Relaxed structures from a DFT study of Ni on Ti's site in BaTiO3 (P4mm)

They can include metastable forms and reference structures, such as a clean host or a free molecule. Learned potentials proposed many of the starting structures, and made any amorphous part.

A periodic cell (Ba12NiO36Ti11, charge +2), relaxed in r2SCAN with forces of up to 0.32 eV/Å left:
60
Lattice="-3.972 -7.944 -4.1134 3.972 -7.944 4.1134 -7.944 3.972 4.1134" pbc="T T T"
O -3.517 -5.954 -2.464
Ti -6.171 -5.951 -2.16
O -1.977 -11.867 -2.01
O -3.954 -9.894 -2.019
O -5.91 -7.889 -2.006
O -7.966 -5.936 -2.035
O -1.866 -7.909 -1.89
O -1.872 -4.006 -1.881
Ni -1.783 -5.959 -1.787
O -5.96 -9.921 0.017
Ba -3.939 -7.937 -0.034
O -5.909 -5.96 0.048
Ba -3.947 -3.974 -0.019
Ba -7.994 -3.942 0.017
O -1.984 -13.892 0.113
O -1.952 -5.968 0.084
O -9.923 -5.919 0.116
O -5.963 -1.996 0.114
O -1.989 -1.98 0.113
O -2.013 -9.933 0.16
Ti -5.995 -9.932 1.805
Ti -5.959 -5.958 1.918
Ti -2.019 -9.934 1.997
Ti -1.985 -5.968 2.027
Ti -9.936 -5.936 1.957
Ti -5.931 -1.987 1.959
Ti -1.978 -1.985 1.951
O -1.941 -11.964 2.134
O -5.965 -11.883 2.107
O 0.01 -9.968 2.112
O -7.921 -9.928 2.112
O -4.014 -9.947 2.149
O -5.944 -7.989 2.108
O -1.981 -7.953 2.122
O 1.989 -7.971 2.106
O -7.895 -5.961 2.062
O -3.944 -5.981 2.078
O 0.01 -5.96 2.116
O -5.931 -3.992 2.09
O -1.977 -3.962 2.095
O -7.893 -1.988 2.127
O -3.979 -1.972 2.085
O -5.949 0.032 2.096
Ba -8.006 -7.863 4.037
Ba -4.023 -7.976 4.112
Ba -0.016 -7.964 4.074
Ba -7.91 -3.998 4.122
Ba -4.007 -3.987 4.063
Ba -0.005 -3.965 4.057
Ba -7.913 0.001 4.13
Ba -4.002 0.006 4.083
O -5.95 -6.001 4.248
O -2.012 -5.959 4.173
O -5.941 -1.986 4.253
O -6.436 -9.923 4.734
Ti -2.084 -5.963 6.049
Ti -6.001 -5.995 6.091
Ti -5.956 -2.003 6.09
O -3.948 -5.957 6.2
Ba -4.032 -4.039 8.158

A periodic cell (Ba12NiO36Ti11, charge +2, atomic moments summing to 1.7 μB), relaxed in r2SCAN with forces of up to 0.16 eV/Å left:
60
Lattice="-3.972 -7.944 -4.1134 3.972 -7.944 4.1134 -7.944 3.972 4.1134" pbc="T T T"
Ti -5.986 -5.952 -2.161
O -1.975 -11.898 -2.007
O -3.959 -9.91 -2.016
O -5.956 -7.945 -2.007
O -1.985 -7.866 -1.996
O -7.915 -5.954 -2.023
O -3.921 -5.961 -1.997
Ni -1.992 -5.954 -2.023
O -1.989 -4.04 -1.998
Ba -3.965 -7.927 -0.041
Ba -3.966 -3.983 -0.03
Ba -7.992 -3.937 0.005
O -1.981 -13.898 0.115
O -5.959 -9.93 0.084
O -1.985 -9.928 0.112
O -9.921 -5.953 0.123
O -5.961 -5.955 0.119
O -1.988 -5.958 0.08
O -5.966 -1.987 0.112
O -1.977 -1.985 0.098
Ti -5.982 -9.93 1.889
Ti -1.989 -9.934 1.943
Ti -5.973 -5.952 1.949
Ti -2.003 -5.965 1.946
Ti -5.97 -1.994 1.946
Ti -1.982 -1.984 1.929
Ti -9.93 -6.012 1.957
O -5.944 -11.902 2.094
O -1.985 -11.913 2.112
O 0.015 -9.951 2.103
O -7.926 -9.932 2.091
O -3.979 -9.93 2.093
O -5.954 -7.958 2.101
O 1.996 -7.957 2.108
O -1.986 -7.942 2.104
O -3.961 -5.969 2.096
O 0.01 -5.963 2.094
O -7.938 -5.945 2.109
O -5.955 -3.969 2.106
O -1.986 -3.968 2.096
O -7.969 -1.981 2.111
O -3.985 -1.981 2.087
O -5.95 0.011 2.102
Ba -7.903 -11.868 4.115
Ba -7.905 -7.991 4.115
Ba -4.017 -7.987 4.121
Ba -0.003 -7.946 4.077
Ba -7.959 -3.963 4.084
Ba -3.987 -3.979 4.08
Ba 0.004 -3.984 4.064
Ba -7.96 -0.017 4.082
Ba -3.987 0.006 4.082
O -5.95 -5.962 4.24
O -1.988 -5.956 4.216
O -5.954 -1.986 4.235
O -5.956 -9.931 4.361
Ti -2.02 -5.972 6.057
Ti -5.967 -5.912 6.075
Ti -5.97 -1.994 6.063
O -3.958 -5.969 6.217

A periodic cell (Ba12NiO36Ti11, charge +1, atomic moments summing to 2.7 μB), relaxed in r2SCAN with forces of up to 0.20 eV/Å left:
60
Lattice="-3.972 -7.944 -4.1134 3.972 -7.944 4.1134 -7.944 3.972 4.1134" pbc="T T T"
Ti -6.065 -5.964 -2.133
O -1.984 -11.903 -2.012
O -3.945 -9.912 -2.011
O -5.926 -7.935 -1.991
O -7.914 -5.977 -2.019
O -3.786 -5.982 -2.015
Ba -3.967 -7.94 -0.019
Ba -0.057 -7.935 -0.042
Ba -7.978 -3.966 -0.031
Ba -3.95 -3.999 -0.031
Ba -0.059 -4.008 -0.038
O -1.959 -13.91 0.131
O -5.958 -9.927 0.103
O -1.978 -9.931 0.093
O -9.939 -5.989 0.099
O -5.942 -5.943 0.083
O -5.975 -2.002 0.12
O -1.986 -1.999 0.129
O -1.985 -5.966 0.238
Ti -2.03 -9.937 1.949
Ti -9.947 -6.049 1.942
Ti -5.982 -5.969 1.94
Ni -9.91 -1.983 1.892
Ti -5.926 -2.01 1.949
Ti -6.01 -9.953 1.982
Ti -2.028 -5.973 2.024
O -9.93 -3.89 2.035
Ti -1.969 -1.994 1.981
O -9.935 -0.054 2.043
O -1.947 -11.945 2.113
O -3.94 -9.95 2.075
O 0.028 -9.957 2.11
O -7.947 -9.938 2.082
O -1.97 -7.978 2.135
O 1.985 -7.963 2.108
O -5.975 -7.912 2.064
O -3.988 -5.955 2.127
O 0.035 -5.965 2.147
O -7.961 -5.931 2.082
O -5.984 -3.954 2.105
O -1.972 -3.95 2.144
O -8.047 -1.99 2.077
O -3.998 -1.985 2.095
O -5.986 -0.018 2.116
O -5.946 -9.932 4.05
Ba -7.938 -11.909 4.105
Ba -7.936 -7.97 4.101
Ba -4.018 -7.974 4.085
Ba -0.014 -7.965 4.098
Ba -3.989 -3.972 4.087
Ba -0.026 -3.975 4.103
Ba -3.981 -0.027 4.087
O -2 -5.989 4.236
O -5.979 -5.938 4.218
O -5.996 -1.998 4.227
Ti -6.014 -5.94 6.048
Ti -2.082 -5.987 6.076
Ti -6.011 -2.026 6.072
O -3.987 -5.986 6.217
O -2 -4.006 6.186

A periodic cell (Ba12NiO36Ti11, charge +2), relaxed in r2SCAN with forces of up to 0.15 eV/Å left:
60
Lattice="-3.972 -7.944 -4.1134 3.972 -7.944 4.1134 -7.944 3.972 4.1134" pbc="T T T"
Ti -6.174 -5.986 -2.112
O -1.972 -11.938 -1.999
O -3.949 -9.912 -1.975
O -5.939 -7.925 -1.966
O -2.459 -7.471 -2.003
O -3.499 -6.431 -2
O -7.965 -5.943 -2.011
O -1.963 -3.931 -2.012
Ba -3.957 -3.975 -0.018
Ba -7.986 -3.929 -0.003
O -5.972 -9.94 0.133
O -1.979 -9.922 0.071
Ba -4.034 -7.993 0.117
O -5.955 -5.949 0.076
O -1.914 -5.883 0.074
O -5.935 -1.986 0.086
O -1.973 -1.969 0.113
O -1.959 -13.926 0.167
O -9.942 -5.925 0.179
Ti -5.999 -9.956 1.946
Ti -1.992 -9.942 1.947
Ti -5.981 -5.938 1.947
Ti -1.983 -5.938 1.939
Ti -5.931 -1.982 1.926
Ti -1.974 -1.975 1.943
Ti -9.958 -6.168 2.011
O -1.883 -11.981 2.112
O -5.955 -11.9 2.127
O -3.933 -9.964 2.09
O -7.934 -9.939 2.124
O 0.018 -9.934 2.081
O 1.977 -7.953 2.078
O -5.986 -7.92 2.098
O -1.968 -7.942 2.067
O 0.022 -5.956 2.112
O -8.002 -5.863 2.109
O -3.962 -5.947 2.06
O -5.953 -3.959 2.086
O -1.966 -3.955 2.103
O -7.896 -1.958 2.096
O -3.967 -1.971 2.082
Ni -9.727 -1.787 2.055
O -5.94 0.03 2.102
Ba -3.978 -3.976 4.046
Ba -7.907 -7.99 4.109
Ba -0.023 -7.958 4.06
Ba -3.971 -7.94 4.051
Ba -7.963 -3.953 4.078
Ba -0.033 -3.987 4.101
Ba -7.935 0.011 4.08
Ba -3.988 -0.019 4.097
O -5.967 -5.941 4.192
O -1.989 -5.943 4.207
O -5.951 -1.993 4.235
O -5.843 -9.818 4.316
Ti -6 -5.967 6.026
Ti -2.086 -5.975 6.045
Ti -5.981 -2.076 6.06
O -3.968 -5.946 6.187
Ba -3.995 -3.999 8.139

A periodic cell (Ba26NiO78Ti25, charge +2), relaxed in r2SCAN with forces of up to 0.11 eV/Å left:
130
Lattice="11.9159 3.972 0 0 11.9159 -4.1134 3.972 0 12.3402" pbc="T T T"
Ti 5.942 9.932 -2.158
Ti 9.904 9.937 -2.176
Ti 1.992 9.932 -2.126
Ti 9.935 13.892 -2.142
O 5.954 7.937 -2.006
O 1.984 7.962 -2
O 3.98 9.919 -1.991
O 7.946 9.933 -2.013
O 11.91 9.948 -2.016
O 5.967 11.914 -1.996
O 9.923 11.934 -2.004
O 7.939 13.929 -1.996
O 11.918 13.926 -1.993
O 2.084 11.95 -1.883
Ba 7.907 3.954 -0.052
Ba 7.913 7.957 -0.056
Ba 11.842 8.033 -0.07
Ba 3.932 3.961 0.015
Ba 3.959 7.939 -0.026
Ba 4 11.892 0.013
Ba 7.939 11.905 -0.023
Ba 11.91 11.91 -0.022
O 5.943 1.988 0.131
O 1.98 5.933 0.146
O 5.926 5.947 0.12
O 9.918 5.958 0.112
O 1.98 9.908 0.13
O 5.961 9.919 0.127
O 9.911 9.931 0.132
O 9.926 13.902 0.111
O 1.492 1.987 0.624
O 12.36 5.96 1.64
Ti 9.921 13.903 1.949
Ti 5.982 1.988 1.978
Ti 1.949 5.95 1.993
Ti 5.854 5.953 1.958
Ti 9.717 5.959 1.952
Ti 1.976 9.917 1.968
Ti 5.947 9.915 1.962
Ti 9.906 9.934 1.973
O 4.003 1.987 2.138
O 5.957 3.986 2.123
O 9.979 4.028 2.118
O 3.969 5.97 2.126
O 7.921 5.963 2.092
O 1.976 7.912 2.119
O 5.957 7.939 2.119
O 9.986 7.886 2.118
O 3.966 9.915 2.118
O 7.955 9.901 2.121
O 11.918 9.901 2.124
O 5.966 11.907 2.115
O 9.93 11.901 2.111
O 11.908 13.898 2.108
O 2.085 3.938 2.232
Ni 2.171 1.985 2.331
Ba 3.994 3.986 4.138
Ba 7.935 3.968 4.106
Ba 11.937 3.954 4.1
Ba 3.966 7.95 4.107
Ba 7.931 7.956 4.109
Ba 11.932 7.962 4.107
Ba 3.954 11.886 4.083
Ba 7.947 11.901 4.088
Ba 11.892 11.916 4.095
O 2.003 1.984 4.2
O 5.968 1.984 4.226
O 5.96 5.969 4.235
O 9.996 5.958 4.162
O 5.957 9.941 4.248
O 9.921 9.927 4.235
O 13.898 9.943 4.242
O 13.883 13.89 4.218
O 9.887 13.901 4.252
Ti 9.933 5.962 6.04
Ti 5.966 1.979 6.061
Ti 5.951 5.96 6.071
Ti 13.91 5.955 6.144
Ti 5.952 9.928 6.081
Ti 9.913 9.938 6.081
Ti 13.888 9.941 6.081
Ti 9.9 13.901 6.09
Ti 13.873 13.888 6.055
O 3.963 1.981 6.223
O 7.948 1.982 6.217
O 5.966 3.975 6.227
O 9.934 3.974 6.206
O 13.897 3.97 6.224
O 3.975 5.967 6.231
O 7.967 5.96 6.192
O 11.927 5.955 6.204
O 9.93 7.936 6.21
O 13.9 7.935 6.226
O 5.963 7.952 6.239
O 3.958 9.92 6.216
O 7.933 9.939 6.233
O 11.908 9.927 6.219
O 9.902 11.92 6.235
O 13.887 11.92 6.228
O 11.894 13.899 6.218
O 5.937 11.955 6.258
Ba 3.956 3.997 8.192
Ba 7.955 3.986 8.19
Ba 11.89 3.962 8.202
Ba 3.973 7.949 8.207
Ba 7.942 7.95 8.201
Ba 11.895 7.947 8.198
Ba 11.894 11.921 8.2
Ba 15.817 15.801 8.162
O 5.953 1.984 8.267
O 9.923 5.952 8.341
O 13.9 5.954 8.3
O 9.909 9.939 8.341
O 13.891 9.943 8.331
Ba 7.914 11.92 8.251
O 5.965 5.951 8.355
O 5.955 9.957 8.371
O 13.88 13.902 8.359
Ti 5.92 1.983 10.051
Ti 5.952 5.954 10.188
Ti 9.906 5.954 10.182
Ti 13.877 5.953 10.178
O 3.977 1.986 10.335
O 9.901 3.97 10.348
O 13.887 3.973 10.316
O 7.927 5.952 10.341
O 11.92 5.952 10.326
O 13.892 7.944 10.311
O 7.87 1.986 10.407
O 5.937 3.939 10.363

A periodic cell (Ba26NiO78Ti25, charge +1, atomic moments summing to 2.8 μB), relaxed in r2SCAN:
130
Lattice="11.9159 3.972 0 0 11.9159 -4.1134 3.972 0 12.3402" pbc="T T T"
Ti 2.017 9.934 -2.182
Ti 5.961 9.925 -2.157
Ti 10.002 13.898 -2.154
Ti 9.939 9.92 -2.148
O 1.994 11.91 -2.057
O 1.992 7.986 -2.014
O 5.961 7.959 -2.001
O 3.98 9.94 -2.01
O 7.943 9.948 -1.998
O 11.921 9.947 -2.002
O 5.937 11.939 -1.99
O 9.926 11.939 -1.996
O 7.914 13.916 -2.005
O 11.912 13.91 -2.012
O 1.997 1.989 -0.07
Ba 3.948 3.941 -0.015
Ba 7.941 3.969 -0.033
Ba 11.937 7.915 -0.01
Ba 3.961 7.955 -0.034
Ba 7.931 7.952 -0.028
Ba 3.947 11.938 -0.036
Ba 7.945 11.914 -0.014
Ba 11.927 11.921 -0.029
O 5.94 1.989 0.143
O 1.988 5.977 0.095
O 5.956 5.953 0.127
O 9.956 5.957 0.137
O 1.991 9.944 0.124
O 5.955 9.934 0.123
O 9.937 9.926 0.116
O 9.937 13.909 0.108
Ni 1.999 1.982 1.919
Ti 1.949 5.947 1.937
Ti 9.932 13.913 1.945
Ti 6.047 1.988 1.981
Ti 5.874 5.963 1.96
Ti 9.83 5.958 1.98
Ti 1.979 9.945 1.961
Ti 5.937 9.938 1.958
Ti 9.919 9.938 1.952
O 3.819 1.988 2.073
O 1.998 3.99 2.058
O 5.937 3.966 2.127
O 9.957 3.985 2.126
O 3.985 5.959 2.107
O 7.982 5.95 2.105
O 12.109 5.957 2.071
O 1.993 7.928 2.106
O 5.97 7.928 2.111
O 9.965 7.925 2.121
O 3.984 9.923 2.111
O 7.963 9.917 2.106
O 11.927 9.93 2.104
O 5.967 11.909 2.107
O 9.939 11.908 2.105
O 11.924 13.898 2.105
O 13.908 15.87 2.141
Ba 3.94 3.951 4.081
Ba 7.941 3.97 4.106
Ba 11.956 3.994 4.073
Ba 3.965 7.947 4.09
Ba 11.949 7.93 4.072
Ba 7.94 7.955 4.093
Ba 3.983 11.917 4.101
Ba 7.941 11.921 4.085
Ba 11.922 11.915 4.085
O 5.928 1.986 4.218
O 5.96 5.952 4.219
O 9.967 5.959 4.205
O 5.963 9.92 4.224
O 9.944 9.927 4.232
O 13.906 9.921 4.236
O 9.945 13.903 4.225
O 13.904 13.897 4.24
O 1.992 1.986 4.323
Ti 5.941 1.99 6.087
Ti 5.953 5.958 6.06
Ti 9.941 5.964 6.062
Ti 13.899 5.964 6.122
Ti 5.961 9.927 6.07
Ti 9.932 9.93 6.064
Ti 13.901 9.923 6.075
Ti 9.924 13.892 6.061
Ti 13.903 13.899 6.077
O 3.99 1.984 6.248
O 7.953 1.984 6.205
O 5.964 3.968 6.216
O 9.938 3.97 6.214
O 3.982 5.954 6.218
O 7.958 5.953 6.2
O 11.907 5.955 6.243
O 5.966 7.936 6.212
O 9.938 7.939 6.217
O 3.981 9.933 6.227
O 7.955 9.929 6.22
O 11.923 9.931 6.225
O 5.967 11.905 6.189
O 9.94 11.921 6.223
O 13.91 11.918 6.229
O 11.926 13.906 6.235
O 13.907 7.953 6.254
Ba 3.986 3.968 8.214
Ba 7.939 3.965 8.198
Ba 11.913 3.967 8.209
Ba 3.986 7.936 8.197
Ba 7.947 7.935 8.193
Ba 11.913 7.947 8.211
Ba 7.931 11.941 8.213
Ba 11.928 11.915 8.2
O 5.969 1.989 8.34
O 5.967 5.969 8.337
O 9.932 5.958 8.35
O 13.894 5.961 8.349
O 5.967 9.921 8.316
O 9.935 9.938 8.348
O 13.906 9.937 8.356
O 13.907 13.911 8.354
Ti 5.956 1.965 10.235
Ti 5.959 5.932 10.181
Ti 9.918 5.943 10.186
Ti 13.901 5.951 10.188
O 3.964 1.994 10.311
O 7.972 1.991 10.308
O 5.964 4.011 10.306
O 9.937 3.981 10.34
O 13.906 3.981 10.343
O 7.952 5.971 10.341
O 13.902 7.957 10.345
O 11.923 5.966 10.35
Ba 4.004 0.029 12.328

A periodic cell (Ba26NiO78Ti25, charge +2), relaxed in r2SCAN with forces of up to 0.12 eV/Å left:
130
Lattice="11.9159 3.972 0 0 11.9159 -4.1134 3.972 0 12.3402" pbc="T T T"
Ti 1.94 9.715 -2.104
Ti 5.949 9.94 -2.148
Ti 9.924 9.906 -2.149
Ti 9.926 13.884 -2.138
O 1.972 7.914 -2.008
O 5.908 7.96 -2.002
O 7.925 9.927 -2.001
O 11.913 9.905 -1.989
O 3.874 10.035 -1.977
O 5.952 11.92 -1.992
O 9.931 11.914 -1.989
O 7.941 13.906 -1.997
O 11.922 13.914 -1.962
Ba 7.92 3.953 -0.051
Ba 3.974 3.96 -0.025
Ba 3.972 7.934 -0.021
Ba 7.924 7.938 -0.041
Ba 11.926 7.891 -0.002
Ba 3.969 11.929 0.003
Ba 7.935 11.895 -0.016
Ba 11.872 11.879 0.004
O 5.964 1.98 0.117
O 1.975 5.953 0.109
O 5.948 5.961 0.122
O 1.965 9.948 0.082
O 5.942 9.921 0.122
O 9.924 9.889 0.138
O 2.093 2.091 0.227
O 9.949 5.927 0.18
O 9.905 13.873 0.151
Ti 1.949 5.969 1.949
Ti 5.982 1.986 1.958
Ti 5.858 5.948 1.955
Ti 9.713 5.911 2.013
Ti 1.976 9.924 1.957
Ti 5.944 9.909 1.959
Ti 9.92 9.899 1.973
Ti 9.897 13.864 1.993
O 1.492 0.455 2.122
O 4.005 1.999 2.126
Ni 2.177 2.175 2.075
O 2 4.002 2.127
O 5.966 3.981 2.117
O 12.372 5.464 2.123
O 3.964 5.964 2.11
O 7.916 5.957 2.115
O 10.038 7.846 2.145
O 1.983 7.93 2.088
O 5.945 7.933 2.118
O 3.956 9.915 2.103
O 7.954 9.871 2.118
O 11.915 9.916 2.122
O 5.951 11.893 2.114
O 9.921 11.875 2.125
O 7.934 13.877 2.132
O 11.913 13.875 2.123
O 13.897 15.878 2.096
O 9.94 3.979 2.156
Ba 7.919 3.94 4.128
Ba 3.986 3.984 4.117
Ba 3.962 7.939 4.1
Ba 7.923 7.943 4.119
Ba 11.93 7.938 4.128
Ba 3.956 11.897 4.085
Ba 7.935 11.884 4.095
Ba 11.906 11.897 4.097
O 2.045 2.041 4.217
O 5.956 1.974 4.241
Ba 11.842 3.904 4.246
O 9.951 5.939 4.2
O 5.952 5.955 4.241
O 5.947 9.922 4.245
O 9.922 9.905 4.239
O 13.899 9.926 4.233
O 9.92 13.878 4.228
O 13.893 13.885 4.214
Ti 5.945 1.969 6.076
Ti 5.941 5.947 6.079
Ti 9.913 5.958 6.075
Ti 13.902 5.968 6.072
Ti 5.945 9.908 6.081
Ti 9.912 9.928 6.08
Ti 13.887 9.926 6.07
Ti 9.916 13.886 6.071
Ti 13.88 13.887 6.053
O 3.97 1.972 6.24
O 5.956 3.958 6.235
O 9.918 3.959 6.241
O 3.968 5.949 6.231
O 7.95 5.95 6.218
O 11.919 5.951 6.212
O 5.951 7.937 6.249
O 9.923 7.927 6.228
O 13.899 7.938 6.238
O 3.959 9.915 6.219
O 7.93 9.923 6.239
O 11.907 9.914 6.227
O 5.95 11.916 6.247
O 9.911 11.905 6.235
O 13.891 11.909 6.228
O 11.909 13.888 6.216
Ba 15.848 15.857 8.134
Ba 3.955 3.959 8.199
Ba 7.949 3.959 8.196
Ba 11.904 3.964 8.208
Ba 3.944 7.92 8.189
Ba 7.939 7.934 8.194
Ba 11.9 7.942 8.207
Ba 7.909 11.937 8.224
Ba 11.903 11.906 8.204
O 5.95 1.965 8.342
O 5.949 5.936 8.35
O 9.924 5.957 8.341
O 13.897 5.953 8.337
O 9.9 9.933 8.358
O 13.894 9.921 8.357
O 5.923 9.955 8.406
O 13.897 13.899 8.369
Ti 5.956 1.946 10.152
Ti 5.944 5.848 10.185
Ti 9.91 5.947 10.181
Ti 13.887 5.95 10.176
O 3.977 1.98 10.35
O 7.931 1.977 10.327
O 5.951 3.948 10.328
O 9.922 3.968 10.327
O 13.882 3.964 10.324
O 7.929 5.947 10.331
O 11.908 5.964 10.341
O 13.896 7.932 10.347

A periodic cell (Ba12NiO36Ti11, charge +2), relaxed in HSE06 with forces of up to 0.24 eV/Å left:
60
Lattice="-3.972 -7.944 -4.1134 3.972 -7.944 4.1134 -7.944 3.972 4.1134" pbc="T T T"
O -3.461 -5.942 -2.481
Ti -6.207 -5.963 -2.174
O -1.976 -11.8 -2.012
O -3.939 -9.864 -2.007
O -5.918 -7.85 -2
O -7.976 -5.93 -2.027
O -1.841 -7.843 -1.858
O -1.848 -3.991 -1.871
Ni -1.768 -5.968 -1.786
O -5.973 -9.916 0.031
Ba -3.967 -7.949 -0.049
Ba -8.005 -3.957 0.023
Ba -3.969 -3.968 -0.028
O -1.996 -13.877 0.133
O -5.91 -5.958 0.077
O -1.932 -5.963 0.091
O -9.925 -5.901 0.139
O -5.959 -1.995 0.141
O -1.983 -1.969 0.139
O -2.009 -9.931 0.172
Ti -6.053 -9.935 1.793
Ti -10.001 -5.989 1.944
Ti -6.021 -5.958 1.904
Ti -5.948 -1.994 1.939
Ti -2.026 -2.023 1.934
Ti -2.085 -9.967 1.969
Ti -2.046 -6.016 1.986
O -1.939 -11.953 2.14
O -5.946 -11.849 2.11
O 0.067 -9.974 2.121
O -7.892 -9.903 2.116
O -5.913 -7.985 2.113
O -1.956 -7.94 2.12
O 2.009 -7.939 2.106
O -7.859 -5.953 2.069
O -3.879 -5.975 2.075
O 0.059 -5.95 2.116
O -5.904 -4 2.095
O -1.964 -3.933 2.088
O -7.877 -1.994 2.143
O -3.967 -1.969 2.081
O -5.943 0.026 2.092
O -3.952 -9.939 2.156
Ba 3.904 -8.016 4.043
Ba -8.028 -7.866 4.019
Ba -0.031 -3.975 4.035
Ba -4.016 -7.959 4.1
Ba -0.023 -7.973 4.053
Ba -7.914 -4.017 4.115
Ba -4.021 -4.003 4.056
Ba -7.908 -0.008 4.125
Ba -4.029 0.002 4.075
O -2.007 -5.954 4.192
O -5.936 -6.018 4.264
O -5.93 -1.988 4.267
O -6.415 -9.917 4.767
Ti -2.1 -5.979 6.025
Ti -6.026 -6.065 6.074
Ti -6.019 -2.09 6.07
O -3.921 -5.943 6.208

A periodic cell (Ba12NiO36Ti11, charge +1, net moment 3 μB), relaxed in HSE06 with forces of up to 0.18 eV/Å left:
60
Lattice="-3.972 -7.944 -4.1134 3.972 -7.944 4.1134 -7.944 3.972 4.1134" pbc="T T T"
O -2.003 -7.785 -2.069
Ti -6.124 -5.97 -2.145
O -3.701 -6.024 -2.053
O -1.981 -11.911 -2.013
O -3.938 -9.893 -1.988
O -5.93 -7.93 -1.968
O -7.918 -5.975 -2.009
Ba -7.962 -3.955 -0.053
Ba -3.944 -4.006 -0.056
Ba -4.004 -7.96 0.015
Ba -0.048 -7.939 -0.04
O -1.968 -9.927 0.111
O -9.951 -5.99 0.127
O -5.942 -5.932 0.105
O -5.954 -2.004 0.143
O -1.964 -13.922 0.16
O -5.952 -9.927 0.154
O -1.968 -1.997 0.178
O -1.983 -5.953 0.257
Ti -2.049 -9.939 1.926
Ti -9.933 -6.132 1.928
Ti -5.979 -5.985 1.926
Ti -5.839 -2.023 1.937
Ni -9.899 -1.913 1.88
Ti -6.063 -10.002 2.016
Ti -2.045 -5.986 2.005
O -8.127 -1.982 2.039
Ti -1.918 -2.007 1.971
O -1.929 -11.957 2.116
O -5.962 -11.942 2.092
O -7.943 -9.938 2.075
O -3.891 -9.947 2.075
O 0.049 -9.931 2.112
O -1.971 -7.959 2.131
O -5.989 -7.857 2.072
O 1.995 -7.946 2.104
O -7.998 -5.888 2.083
O -3.984 -5.942 2.128
O -5.989 -3.929 2.119
O -4 -1.986 2.104
O -5.986 -0.02 2.126
O 0.041 -5.966 2.152
O -1.965 -3.937 2.161
O -5.944 -9.909 4.009
Ba -7.999 -0.052 4.045
Ba -7.957 -7.99 4.09
Ba -4.012 -7.989 4.058
Ba -0.011 -7.971 4.075
Ba -3.987 -3.981 4.073
Ba -0.045 -3.98 4.109
Ba -3.968 -0.047 4.079
O -5.987 -5.94 4.223
O -6.011 -2.002 4.239
O -2.002 -5.99 4.256
Ti -6.04 -5.995 6.01
Ti -6.041 -2.084 6.048
Ti -2.115 -6.011 6.063
O -5.958 -7.937 6.16
O -3.958 -5.967 6.213
Ba -3.991 -3.973 8.194

A periodic cell (Ba12NiO36Ti11, charge -4, net moment 2 μB), relaxed in HSE06 with forces of up to 0.17 eV/Å left:
60
Lattice="-3.972 -7.944 -4.1134 3.972 -7.944 4.1134 -7.944 3.972 4.1134" pbc="T T T"
Ti -5.907 -5.976 -2.153
O -1.985 -11.936 -1.993
O -3.881 -9.955 -2.001
O -1.97 -8.04 -2.028
O -5.974 -7.847 -1.988
O -7.975 -5.947 -2
O -4.057 -5.934 -2.017
Ba -3.954 -7.941 -0.052
O -5.95 -9.924 0.029
Ba -3.942 -3.961 -0.036
Ba -7.977 -3.944 -0.011
O -2.004 -13.878 0.119
O -1.949 -9.94 0.121
O -9.924 -5.989 0.1
O -1.992 -5.975 0.145
O -5.963 -5.918 0.12
O -5.945 -1.986 0.099
O -1.972 -1.974 0.106
Ti -9.95 -5.935 1.945
Ti -5.977 -2.005 1.944
Ti -2.006 -9.941 1.954
Ti -5.959 -5.985 1.952
Ti -1.98 -5.957 1.962
Ni -9.922 -1.989 2.027
O -1.981 -11.884 2.122
O 1.985 -11.819 2.097
Ti -5.959 -9.935 2.077
O -3.875 -9.922 2.064
O 0.012 -9.91 2.118
O -1.976 -7.948 2.125
O 1.971 -7.913 2.129
O -5.955 -7.848 2.075
O -7.923 -5.968 2.106
O -3.984 -5.963 2.116
O -0.02 -5.965 2.127
O -1.993 -4.067 2.128
O -5.959 -3.961 2.112
O -7.861 -1.978 2.089
O -4.057 -1.982 2.128
Ti -2.001 -1.996 2.054
O -5.97 0.012 2.117
O -5.96 -9.928 4.016
Ba -7.93 -11.909 4.095
Ba -7.908 -7.957 4.096
Ba -4 -7.971 4.102
Ba 0.018 -7.968 4.084
Ba -7.952 -3.968 4.06
Ba -3.975 -3.973 4.086
Ba -0.005 -3.972 4.081
Ba -7.969 -0.007 4.062
Ba -3.975 -0.01 4.078
O -1.996 -5.993 4.229
O -5.958 -5.924 4.242
O -5.988 -1.982 4.237
Ti -5.957 -5.997 6.108
Ti -1.956 -5.954 6.065
Ti -5.943 -1.993 6.066
O -3.99 -5.946 6.226
O -2.002 -4.068 6.192
O -4.069 -1.994 6.194

A periodic cell (Ba12NiO36Ti11, charge +2, net moment 2 μB), relaxed in HSE06 with forces of up to 0.17 eV/Å left:
60
Lattice="-3.972 -7.944 -4.1134 3.972 -7.944 4.1134 -7.944 3.972 4.1134" pbc="T T T"
Ti -6.132 -5.985 -2.162
O -1.984 -11.915 -2.01
O -3.937 -9.92 -1.98
O -5.943 -7.908 -1.992
O -2.122 -7.636 -2.02
O -7.935 -5.95 -2.012
O -3.726 -6.028 -2.011
O -1.943 -3.932 -1.984
Ba -3.976 -7.94 -0.034
Ba -3.97 -3.993 -0.03
Ba -8.014 -3.935 0.038
O -5.998 -9.919 0.087
O -1.945 -9.945 0.084
O -5.96 -5.96 0.12
O -1.95 -5.923 0.148
O -5.95 -2.003 0.146
O -1.992 -13.899 0.16
O -9.924 -5.946 0.173
O -1.979 -1.971 0.15
Ti -1.843 -9.96 1.895
Ti -6.103 -9.934 1.862
Ti -6.02 -5.978 1.917
Ti -2.059 -5.938 1.935
Ti -5.965 -2.037 1.931
Ti -2.005 -1.986 1.933
Ti -9.974 -6.152 1.974
O -1.961 -11.916 2.114
O -5.872 -11.826 2.115
O -7.935 -9.933 2.103
O -3.973 -9.949 2.092
O 0.012 -9.937 2.093
O -5.928 -7.961 2.098
O -2.034 -8.022 2.088
O 1.984 -7.946 2.107
O -3.939 -5.957 2.089
O 0.02 -5.99 2.123
O -7.932 -5.934 2.109
O -5.951 -3.972 2.105
O -1.979 -3.967 2.105
O -7.937 -1.962 2.118
O -3.978 -1.975 2.088
Ni -9.834 -1.873 2.055
O -5.955 0.052 2.106
Ba -7.969 -3.955 4.038
Ba -3.996 -3.987 4.04
Ba -7.908 -11.886 4.116
Ba -7.893 -8.016 4.094
Ba -3.983 -7.98 4.102
Ba -0.031 -7.97 4.066
Ba -0.043 -3.989 4.058
Ba -7.955 -0.015 4.071
Ba -4.018 -0.021 4.055
O -5.974 -2.01 4.249
O -5.878 -9.841 4.34
O -5.943 -5.964 4.255
O -1.99 -5.951 4.253
Ti -5.924 -6.001 6.034
Ti -2.05 -6.013 6.047
Ti -6.046 -2.108 6.046
O -3.95 -5.912 6.219
